In the lab, InTe (Fm-3m) shows a volume of 29.22 Å³/atom (diffraction). When indium monotelluride (P-1, No. 2) is calculated with r2SCAN+D3(BJ), the V/N is 32.5 A^3/atom.

We ran r2SCAN+rVV10 on the francium molybdenum copper iodide Fr₂MoCuI₆ (Fm-3m, No. 225) (at 1.5 GPa) (remark: not the ground state) and found that its V/N is 35.5 A^3/atom.

When η-Mn3N2 (I4/mmm) (+1.5% biaxial strain in the (001) plane) is calculated with PBEsol, the V/N is 9.4 A^3/atom.

We ran HISS on Sr₄La₂AlInO₂ (I4/mmm, No. 139) and found that its V/N is 26.9 A^3/atom.

When the calcium silver indium sulfide CaAg₂InS₄ (I-42m, No. 121) is calculated with r2SCAN+D3(BJ), the V/N is 21.6 A^3/atom.

When SnGeSe₂ (Cm, No. 8) is calculated with PBEsol, the V/N is 23.9 A^3/atom.

When the calcium zirconium manganese oxide Ca₂ZrMnO₆ (Fm-3m, No. 225) is calculated with PBEsol (remark: not the ground state), the V/N is 11.8 A^3/atom.

When intermetallic PtPdNi₂ (Cmmm, No. 65) is calculated with HSE06, the V/N is 13.7 A^3/atom.

We ran LDA on the indium aluminum nitride InAl₄N₅ (R-3m, No. 166) (at 12 GPa) and found that its V/N is 8.6 A^3/atom.

When YIn2AlN4 (Pm) is calculated with SCAN, the V/N is 14.6 A^3/atom.

We ran PET-OMAD-S (machine-learned potential) on intermetallic NbW₂Mo₉ (Immm, No. 71) and found that its V/N is 15.6 A^3/atom.

We ran PBEsol on Rb₄Li₄TeSe₃ (I4mm, No. 107) and found that its V/N is 27.2 A^3/atom.